Crystal & Symmetry & System & Theory & Calculated band gap [eV] & measured \\
\hline
K$_{2}$Se$_{3}$ & Cmc2$_{1}$ & - & evGW0 & 2.20 & - \\
alpha-NaSbS$_{2}$ & - & - & G0W0 with spin-orbit coupling & 1.72 & optical gap 1.73 eV (at room temperature, by diffuse reflectance, on a powder) \\
KLi$_{2}$Bi & Fm-3m & - & HSE06 hybrid DFT & 1.28 & - \\
Li$_{2}$CaSn & Fm-3m & - & HSE06 hybrid DFT & 0.06 & - \\
CsCd$_{2}$Sb$_{2}$ & I4/mmm & - & r2SCAN+rVV10 & 0.00 & - \\
LaMoN$_{3}$ & R3c & - & r2SCANh & 2.04 & - \\
In3GaBr4 & Cmcm & - & HSE06 hybrid DFT & 1.41 & - \\
Ca$_{2}$AuSb & Fm-3m & - & HSE06 with spin-orbit coupling & 0.11 & - \\
(P$_{4}$N$_{4}$Br$_{8}$)(Br$_{2}$)$_{2}$ & P-1 & - & HSE06 hybrid DFT & 3.48 & - \\
MnNiBe & I4mm & - & r2SCAN meta-GGA & 0.00 & - \\
Cs$_{2}$BaF$_{4}$ & Cmce & - & r2SCAN+rVV10 & 6.03 & - \\
LaSeBr & P4/nmm & - & r2SCAN+rVV10 & 2.75 & - \\
norsethite BaMg(CO$_{3}$)$_{2}$ & R-3m & - & HSE06 hybrid DFT & 6.06 & - \\
NaAuO$_{2}$ & C2/m & - & HSE06 hybrid DFT & 2.99 & - \\
Sr$_{3}$Ga$_{2}$N$_{4}$ & Pnna & - & HSE06 hybrid DFT & 2.78 & - \\
CsK$_{2}$Bi & P6$_{3}$mc & - & r2SCAN+rVV10 & 0.32 & - \\
NaZrS$_{2}$ & R-3m & - & rev-vdW-DF2 & 0.00 & - \\
LaRuGe$_{3}$ & I4mm & - & DFT (PBE) & 0.00 & - \\
KNaAl$_{2}$S$_{4}$ & I-4 & - & HSE06 hybrid DFT & 4.57 & - \\
HgB$_{2}$S$_{4}$ & Ama2 & - & HSE06 hybrid DFT & 1.44 & - \\
RaBaBr$_{4}$ & I4$_{1}$/amd & - & HSE06 hybrid DFT & 5.62 & - \\
Pb2SnIF5 & Cm & - & r2SCAN meta-GGA & 3.15 & - \\
CsGaS3 & P21/c & - & HSE06 hybrid DFT & 3.67 & optical gap 2.78 eV (at an unstated temperature, by diffuse reflectance spectroscopy, on a powder) \\
vacancy-ordered double perovskite Rb2SnCl6 & Fm-3m & - & DFT (PBE) & 2.53 & optical gap 4.42 eV (powder, diffuse reflectance) \\
AcCuS2 & Cmc21 & - & HSE06 hybrid DFT & 1.01 & - \\
Rb$_{2}$CuSb & Cmcm & - & HSEsol & 1.80 & - \\
CsAgTe & I4/mmm & - & HSE06 hybrid DFT & 2.21 & - \\
Cr$_{2}$V$_{3}$Se$_{6}$ & P312 & - & HSE06 hybrid DFT & 0.67 & - \\
TiO$_{2}$ & C2/m & - & r2SCAN meta-GGA & 3.32 & TiO2 (tetragonal): band gap 3.1 eV \\
GdNb$_{2}$B$_{6}$ & P6/mmm & - & r2SCAN meta-GGA & 0.00 & - \\
RbAl(SO$_{4}$)$_{2}$ & P-3 & - & HSE06 hybrid DFT & 7.98 & - \\
W$_{4}$LaCaSi$_{4}$C$_{2}$ & P4/mmm & spin polarisation off & r2SCAN meta-GGA & 0.00 & - \\